{"formula": "hexagonal Ce-Ni compound Ce7Ni3", "sg": "P63mc, No. 186", "xc": "DFT-LDA", "remark": "it relaxed far from the starting structure", "volume per atom [Å³/atom]": 21.1}
{"formula": "cubic perovskite caesium calcium chloride", "xc": "r²SCAN+D4", "E_form [eV/atom]": -2.66}
{"formula": "olivine-type Mg2GeSe4", "xc": "DFT-LDA", "cell length a [Å]": 13.257, "unit-cell edge length b [Å]": 7.729, "lattice parameter c [Å]": 6.247}
{"formula": "NiWO4", "sg": "P2/c", "xc": "vdW-DF2", "cell length a [Å]": 4.688, "unit-cell edge length b [Å]": 5.830, "lattice parameter c [Å]": 5.050, "β angle [°]": 90.10, "expt.": "a = 4.599, c = 4.907 Å (monoclinic wolframite, diffraction, on the paper's own axes)"}